Simulation summary

PBEsol run on Rb2Sb2Al2O7 in P-3m1 (remark: without LO-TO splitting) finished: highest zone-center phonon frequency = 995 cm-1
PBEsol run on cubic cadmium fluoride (remark: without LO-TO splitting) finished: highest zone-center phonon frequency = 301 cm-1; vs observed: highest zone-centre phonon = 315 cm⁻¹ (300 K, Raman scattering)
PBE run on B2 cesium chloride (remark: without LO-TO splitting) finished: highest zone-center phonon frequency = 74 cm-1; vs observed: CsCl (Pm-3m): highest zone-centre phonon = 101 cm⁻¹ (film, far-infrared transmission)
GFN1-xTB (tight binding) run on zinc-blende InP in F-43m, -1% uniaxial strain along [111] (remark: without LO-TO splitting) finished: highest zone-center phonon frequency = 337 cm-1; vs observed: unstrained InP (zinc blende (B3), F-43m): highest zone-centre phonon = 306.9 cm⁻¹ (confocal micro-Raman)
PBEsol run on chalcopyrite GaAlN2 (remark: without LO-TO splitting) finished: highest zone-center phonon frequency = 712 cm-1
r2SCAN run on Ta2WRu in P4/mmm (remark: without LO-TO splitting) finished: highest zone-center phonon frequency = 214 cm-1
PET-OMAD-S (machine-learned potential) run on HfWNbC3 in P3m1, No. 156 (remark: without LO-TO splitting) finished: highest zone-center phonon frequency = 675 cm-1
PET-MAD-S 1.6 (machine-learned potential) run on GaAlNP in Pmm2, No. 25 (remark: without LO-TO splitting) finished: highest zone-center phonon frequency = 576 cm-1
PBEsol run on LuAsO4 in I41/amd (remark: without LO-TO splitting) finished: highest zone-center phonon frequency = 867 cm-1; vs observed: highest zone-centre phonon = 905 cm⁻¹ (polarised Raman)
PBEsol run on CsCl-type IrGa in Pm-3m (remark: without LO-TO splitting) finished: highest zone-center phonon frequency = 179 cm-1
PET-OMAD-S (machine-learned potential) run on B2 AuLu in Pm-3m (remark: without LO-TO splitting) finished: highest zone-center phonon frequency = 80 cm-1
r2SCAN run on YAs (yttrium arsenide) in Fm-3m, No. 225, on the lattice of ScAs (remark: without LO-TO splitting) finished: highest zone-center phonon frequency = 250 cm-1